Computed values

NbP [Pnma], on the lattice of WP | r2SCAN (remark: without LO-TO splitting) | ω_max(Γ): 449 1/cm; vs lab value: unstrained NbP (non-centrosymmetric body-centred tetragonal (NbAs type), I41md): highest zone-centre phonon 389.2 cm⁻¹ (single crystal, 300 K, polarized micro-Raman)